Simulation summary

InSb2S4Cl (C2/m) / hybrid DFT (HSE06) / computed min. direct gap: 2.31 eV; vs experiment: band gap 1.8 eV (UV-vis diffuse reflectance)
B2 ScRu (Pm-3m) / optB88-vdW / volume: 16.4 Å3/atom; vs experiment: volume 16.43 Å³/atom (diffraction)